Simulation summary

orthorhombic SiP (Cmc21), sheet, 1 layer
functional: HSE06
electron affinity: 3.6 eV

(100)-oriented orthorhombic CSi2 surface (Imma), 7.7 Å slab
functional: GGA-PBEsol
average nearest-neighbor distance: 1.787 Å
slab thickness between the outermost nuclei: 6.476 Å
minimum nearest-neighbour distance: 1.503 Å

cubic Ni2GeO4 (Fd-3m), neutral oxygen vacancy (VO), 28-atom supercell, referenced to the pure elements
functional: r2SCAN+rVV10
remark: doubtful: it includes the strain energy of another functional's geometry
ΔEf: 4.2 eV

hexagonal MoTe2, sheet, 2L
functional: LDA
electron affinity: 4.1 eV
measured: MoTe2 (P63/mmc): electron affinity 4.14 eV (film, 5.6 nm, UPS valence edge combined with the Tauc gap)

trigonal CaMg2Sb2 (P-3m1)
functional: PET-MAD-S 1.6 (machine-learned potential)
volume per atom: 28 Å3/atom
measured: volume 28.51 Å³/atom (diffraction)

Sn5Sb (Cm), (010) surface, 6.0 Å film
functional: MACE-MPA-0 (machine-learned potential)
surface energy per unit area: 0.3 J/m2

tetragonal ordered PbSe0.5S0.5 (P4/mmm)
functional: MACE-MPA-0 (machine-learned potential)
bulk modulus B0: 47 GPa

rhombohedral CsBe2BO3F2 (R32), silicon substitutional on boron (SiB), on 1 of 4 sublattice sites
functional: GGA-PBE
calculated largest eigenvalue gap in the neighborhood of the Fermi level: 2.375 eV
calculated gap between the highest occupied and lowest unoccupied levels: 1.852 eV
measured: undoped CsBe2BO3F2 (R32): optical gap 8.23 eV (UV absorption edge)

α-Al2O3 (R-3c), (0001) surface, 8.7 Å film
functional: LDA
remark: doubtful: it includes the strain energy of another functional's geometry
surface energy per unit area: 1.9 J/m2
measured: Al2O3 (R-3c): mean surface energy 1 J/m² (from equilibrium with liquid nickel, sessile drop)

orthorhombic Ni3Au2Cd3 (Pmmm), neutral gold vacancy (VAu) (next to 4 Cd and 8 Ni), 32-atom supercell, referenced to the pure elements
functional: r2SCAN+rVV10
remark: doubtful: it includes the strain energy of another functional's geometry
ΔEf: 1.7 eV

tetragonal Li2CuVS4 (P-42m), titanium substitutional on vanadium (Ti_V), on 1 of 4 sublattice sites
functional: GGA-PBEsol
substitutional energy: 0.0 eV

orthorhombic ordered Zr0.5Ti0.5Si2 (Amm2), neutral silicon vacancy (VSi) (site 3 of 4), 54-atom supercell, referenced to the pure elements
functional: PET-OMat-S (machine-learned potential)
ΔEf: 1.4 eV

tetragonal ThMn2Ge2 (I4/mmm)
functional: SevenNet-l3i5 (machine-learned potential)
shear modulus (VRH average): 41.52 GPa
Young's modulus (Voigt–Reuss–Hill average): 109.5 GPa
single-crystal elastic constant C11: 170.3 GPa
single-crystal elastic constant C12: 96.18 GPa
single-crystal elastic constant C13: 74.85 GPa
single-crystal elastic constant C33: 109.6 GPa

(010)-oriented orthorhombic ZrTiNbN3 surface (Imm2), 8.8 Å slab
functional: GGA-PBE
vacuum work function: 2.6 eV

monoclinic ordered ThSe0.5S2.5 (Pm), sheet, number of layers: 1
functional: r2SCAN+rVV10
hole conductivity effective mass (directional harmonic mean): 0.712 mₑ

cubic CsRbPtCl6 (F-43m)
functional: GGA-PBE
mean electronic dielectric constant ε∞: 2.982
static refractive index n(0) averaged over directions: 1.727
signed birefringence (nε − nω): 0.000